L12 MnZn3 (Pm-3m): theory against experiment

Volume
- calculated, r²SCAN: 13.82 Å³/atom
- measured: 14.38 Å³/atom (diffraction)